Computed values

1. TiPt (Pnma): rMS-RPBEl density of states within about 0.2 eV of the Fermi level 0.599 states/eV per atom
2. Y3TiO6 (R3): r2SCAN meta-GGA net moment 0.1 μB/atom
3. La3Au3AsP2H3 (R3): r2SCAN meta-GGA bulk modulus 87 GPa
4. MgScGa6 (P4/mmm), Ge_{Ga} (site 1 of 2), 1 in 24: PET-MAD-S 1.6 (machine-learned potential) substitution energy 0.3 eV
5. CaLa3Te4 (P63/mmc), neutral La-on-Ca antisite, 64-atom cell, from the pure elements: HSE06 hybrid DFT (remark: doubtful: it includes the strain energy of another functional's geometry) defect formation energy 0.0 eV
6. MgCd2Te3 (Cc): r2SCAN meta-GGA energy of formation -0.7 eV/atom
7. ScIr2In (Fm-3m), Sc_{In}^{0}, 32-atom cell, from the pure elements: DFT-LDA (remark: doubtful: it includes the strain energy of another functional's geometry) defect formation energy -1.6 eV
8. ScPtNiGa (P-6m2), (11-20) surface, 8.3 Å film: HSE06 hybrid DFT density of states within about 0.2 eV of the Fermi level 0.507 states/eV per atom
9. TiSbTe (Immm): r2SCAN-L density of states within about 0.2 eV of the Fermi level 0.208 states/eV per atom
10. SrMgH4 (Cmc21): r2SCAN+rVV10 (remark: doubtful: it includes the strain energy of another functional's geometry) energy of formation -0.5 eV/atom
11. Ni3Sn (I4/mmm): BLYP (remark: doubtful: it includes the strain energy of another functional's geometry) energy of formation 0.0 eV/atom; vs experiment: Ni3Sn (LT, P63/mmc): formation enthalpy = -99.6 kJ/mol, or -0.258 eV/atom (298 K, nominal composition Ni0.74Sn0.26, tin solution calorimetry)
12. RbKBrI (P4/mmm), (110) surface, 6.9 Å film: DFT-LDA (remark: doubtful: it includes the strain energy of another functional's geometry) surface energy 0.2 J/m2
13. Ti3RuZn2, (101) slab, about 9 Å thick ({310} on the underlying cubic axes), with Nb for the outermost Ti: DFT (PBEsol) mean distance to the nearest neighbour 2.611 Å, height between the outermost atoms 7.887 Å, distance from a replaced site to the nearest atom of the rest of the film 2.488 Å
14. BaCrO4(001) slab (Cmcm), 11.9 Å film: HSE06 hybrid DFT calculated band gap 4.0 eV; vs experiment: bulk BaCrO4 (Pnma): band gap = 2.63 eV (powder, UV-visible diffuse reflectance)
15. ZrNi3Ge2(10-10) slab (P63/mmc), 3.4 Å film: r2SCAN meta-GGA surface energy 1.8 J/m2
16. Na4BrI3 (Pm-3m), Te_{I}, 1 in 12: r2SCAN meta-GGA lattice constant a 6.345 Å, mean distance from the doped site to its 6 nearest neighbours 3.197 Å, change in volume per atom 0.259 %